formula & symmetry & case & theory & remark & result & experiment \\
\hline
LiPN2 & I-42d & - & r2SCAN, at 300 K with vibrations & - & r2SCAN volume at 300 K including vibrational effects 9.43 Å³ per atom & volume = 9.31 Å³/atom (diffraction) \\
Li$_4$Mg$_2$GaAl & R3m, #160 & - & DFT-r2SCAN & - & E$_{form}$ -0.14 eV/atom & - \\
LaInTe & P4/nmm & (110) surface & r2SCAN+rVV10 & - & work function 3.41 eV & - \\
AlTaO$_4$ (aluminum tantalate) & C2/m, #12 & temperature: 300 & Boltzmann equation in PET-MAD, on a structure that the potential relaxed and DFT didn't & - & coherence fraction κ$_C$/κ$_L$ at 300 K (MLIP, BTE) 2.02 %; MLIP-BTE ratio of four-phonon to total scattering for heat-conducting modes at T = 300 K 3.2 %; Λ$_{50}$ at 300 K (phonon BTE, MLIP) 67.6 nm; MLIP lattice thermal conductivity in the a direction at 300 K from the phonon BTE 12.98 W/mK; bb component of the lattice thermal conductivity tensor at 300 K (BTE with MLIP force constants) 21.44 W/mK; lattice thermal conductivity κ$_L$ in the c direction at 300 K from the phonon BTE with a machine learning interatomic potential 13.47 W/mK & thermal conductivity = 3.9 W/(m K) (polycrystal, 94.5% dense, 298 K, laser flash with DSC heat capacity) \\
Ti3Mo4C7 & R3m & - & DFT-r2SCAN & - & 300 K resistivity of 8-nm-wide square nanowires from r2SCAN, corrected for spin-orbit interaction where applicable 47.8 μΩ cm; Drude relaxation time at 300 K (r2SCAN, with any spin-orbit correction) 30.2 fs; r2SCAN Ziman electron-phonon resistivity at 77 K, SOC-corrected where applicable 1.43 μΩ cm; plasma energy ħω_p calculated with r2SCAN, including any SOC shift 2.30 eV; phonon-limited TCR at 300 K 0.512 % per K; resistivity anisotropy ρ$_{max}$/ρ$_{min}$ (r2SCAN, with any spin-orbit correction) 6.18 & - \\
Co$_3$Mn$_7$O$_{11}$ & P1, #1 & - & r2SCAN+U & without scattering by spins & κ$_L$ along a at 300 K (BTE, r2SCAN+U) 3.59 W/mK; b-axis κ$_L$ at 300 K from the phonon BTE with r2SCAN+U 3.84 W/mK; r²SCAN+U Boltzmann transport lattice thermal conductivity κ$_{lat}$ along [001] at 300 K 3.51 W/mK; largest principal value of the r2SCAN+U BTE lattice thermal conductivity tensor at 300 K 4.21 W/mK; directionally averaged isotopically pure lattice thermal conductivity κ$_{lat}$ at 300 K from the Boltzmann transport equation with r²SCAN+U 3.68 W/mK & - \\
ordered BeSe$_{0.5}$S$_{0.5}$ & Pmn2$_1$, #31 & wavelength: 248, thickness: 2000, diameter: 50, bias: 3, gap: HSE06, bands: semilocal, shift: 0.9 & a photodiode's simulation (drift-diffusion from r2SCAN+rVV10 and HSE06, with an input set by hand) & with an input set by hand & photodiode 3 dB bandwidth 16.60 GHz; QE at 248 nm 2 %; product of 3 dB bandwidth and QE 0.32 GHz; saturation photocurrent density 1703.9 A/cm² & - \\
LiCaNb2O6 & R3 & - & DFT-PBEsol & - & E$_{form}$ -2.75 eV/atom & - \\
Li$_3$Al$_4$AsS$_6$ & R3, #146 & - & DFT-r2SCAN & - & net magnetic moment μ 0.00 μB/atom & - \\
ζ-Ti$_4$N$_3$(10$\bar{1}$4) surface & - & - & DFT-r2SCAN & - & work function 3.08 eV & - \\
YSb2O4Cl & P4212 & - & DFT-r2SCAN & - & average volume per atom 16.7 Å³ per atom & - \\
La$_2$BiO$_2$(1 1 2) surface & Cmcm, #63 & - & DFT-r2SCAN & - & surface energy γ 0.76 J/m^2 & - \\
Ag2GeTe2Se & Cmc21 & - & r2SCAN+rVV10 & - & net magnetic moment μ 0.00 μB/atom & - \\
In3S4 & R-3m & - & DFT-r2SCAN & - & shear modulus of elasticity 16 GPa; modulus of elasticity in tension 41 GPa & - \\
KNaGa$_2$Sb$_8$ & Pmn2$_1$, #31 & temperature: 300 & Boltzmann equation in PET-MAD, on a structure that the potential relaxed and DFT didn't & - & direction-averaged lattice thermal conductivity at 300 K from the phonon BTE with a machine-learning interatomic potential 0.71 W/mK; κ$_{ph}$ at 300 K along the most thermally conductive direction, from the BTE using a machine learning potential (MLP) 1.43 W/mK; lowest directional lattice thermal conductivity at 300 K from the Boltzmann transport equation with a machine-learning interatomic potential 0.34 W/mK; highest-to-lowest directional ratio of lattice thermal conductivity κ$_l$ at 300 K obtained by solving the BTE with a machine learning potential (MLP) 4.20; directionally averaged lattice thermal conductivity κ$_L$ of the isotopically pure crystal at 300 K from the phonon BTE with an ML potential 0.72 W/mK; average fractional linewidth Γ/ω at T = 300 K from the phonon BTE with an ML potential 3.62 % & - \\
B-type lutetium oxide & - & - & DFT-r2SCAN & - & phonon thermal conductivity κ$_{ph}$ in the direction where it is highest, from the Boltzmann equation with r2SCAN at 300 K 6.06 W/mK & - \\
stannite Cu2ZnGeS4 & I-42m & - & derived from AMSET without the carriers' screening of phonons (r2SCAN's bands fitted to HSE06's, with spin-orbit coupling), and from the phonons' Boltzmann equation (r2SCAN) & - & peak p-type ZT at 900 K with the lattice thermal conductivity scaled from 300 K 0.62 & - \\
Na4TeO5 & P-1 & - & r2SCAN, averaged at 300 K, over all directions & - & mean hole effective mass m$_h$* 19.41 m_0 & - \\
Fe$_7$TaO$_{12}$ & Cc, #9 & - & DFT-r2SCAN & - & compression modulus 187 GPa & - \\
Sr$_3$PbO$_4$ & R3m, #160 & - & HSE06 with spin-orbit coupling where it matters, at 300 K & - & hole density-of-states effective mass (HSE06) 0.63 m_0 & - \\
B2 MnRh & - & - & DFT-r2SCAN & - & average volume per atom 14.0 Å³ per atom & volume = 14.10 Å³/atom (diffraction) \\
Mg$_2$In$_4$Ge$_2$AsP$_7$ & Cm, #8 & bands: hse06, direction: fastest, kelvin: 300, field: 100, length: 50 & ensemble Monte Carlo (on r2SCAN's valleys corrected by HSE06) & - & average electron velocity over the first 50 nm at 100 kV/cm 2.28 10⁷ cm/s; Monte Carlo electron mobility along the field 2300 cm² V⁻¹ s⁻¹ & - \\
Ca$_2$Ni$_3$O$_8$ & C2/m, #12 & - & r2SCAN+U & - & shear modulus of elasticity 61 GPa; modulus of elasticity in tension 161 GPa & - \\
OsIr3Al4 & R-3m & - & DFT-r2SCAN & - & computed band gap 0.00 eV & - \\